crystal & symmetry & functional & K$_{0}$ [GPa] & observed \\
\hline
Zn$_{2}$Pt$_{5}$Ge & Pbam & DFT (r2SCAN) & 211 & - \\
ordered Sn$_{0.125}$Si$_{0.875}$ & Cmcm & r2SCAN+rVV10 & 87 & - \\
triclinic copper(II) tungstate & - & DFT (r2SCAN) & 117 & bulk modulus 139 GPa (triclinic cuproscheelite, high-pressure powder x-ray diffraction) \\
ZnCuTeI & R3m & r2SCAN+rVV10 & 47 & - \\
In$_{2}$C$_{3}$N$_{6}$ & R$\bar{3}$c & DFT (r2SCAN) & 82 & - \\
Hg$_{2}$Os$_{2}$Zr$_{3}$ & I4/mmm & DFT (r2SCAN) & 125 & - \\
Fe$_{3}$Ta$_{4}$ & P6/mmm & DFT (r2SCAN) & 199 & - \\
FeScB$_{2}$ & Pnma & DFT (r2SCAN) & 182 & - \\
WSnNaCs$_{4}$O$_{3}$F$_{9}$ & R3m & DFT (r2SCAN) & 28 & - \\
Nb$_{4}$Na$_{3}$O$_{8}$ & P$\bar{6}$m2 & DFT (r2SCAN) & 103 & - \\
Hf$_{2}$GeN$_{4}$ & Fd$\bar{3}$m & DFT (PBEsol) & 221 & - \\
K2Gd4MgHf2O12 & C2/c & DFT (r2SCAN) & 105 & - \\
Cu$_{4}$TiPo$_{4}$ & P$\bar{4}$3m & DFT (r2SCAN) & 54 & - \\
Ga$_{4}$BaO$_{7}$ & P$\bar{3}$1c & DFT (r2SCAN) & 150 & - \\
KNaSbAsF10 & P1 & r2SCAN+rVV10 & 15 & - \\
GaZnPS & R3m & DFT (r2SCAN) & 82 & - \\
PdO & Fm-3m & DFT (r2SCAN) & 187 & - \\
barium tetragermanate & Pca2$_{1}$ & DFT (r2SCAN) & 99 & - \\
Mg25SnSe27 & Cm & r2SCAN+rVV10 & 45 & - \\
Cu$_{5}$Na & P6/mmm & DFT (r2SCAN) & 97 & - \\
Ba7GdAlZrTi6O24 & R3m & DFT (r2SCAN) & 137 & - \\
Al$_{2}$PdNi$_{3}$Hf$_{2}$ & Pn$\bar{3}$m & DFT (r2SCAN) & 171 & - \\
Sn(SO4)(SeO4) & P-3 & r2SCAN+rVV10 & 38 & - \\
plutonyl(VI) sulfate & C2/m & r2SCAN+rVV10 & 30 & - \\
ZnBi$_{2}$Te$_{2}$S$_{2}$ & R$\bar{3}$m & r2SCAN+rVV10 & 34 & - \\
Al3PS3 & Pmn21 & r2SCAN+rVV10 & 48 & - \\
α-lanthanum metaborate & - & DFT (r2SCAN) & 128 & - \\
CrB-type RuTh & - & DFT (r2SCAN) & 120 & - \\
CuCrO4 & P-1 & r2SCAN+U+rVV10 & 47 & - \\
FeB-type PtY & - & DFT (PBEsol) & 114 & - \\
ordered K$_{0.25}$Na$_{0.75}$GaTe$_{2}$ & P422 & r2SCAN+rVV10 & 26 & - \\
RaB$_{2}$O$_{4}$ & R$\bar{3}$c & r2SCAN+rVV10 & 44 & - \\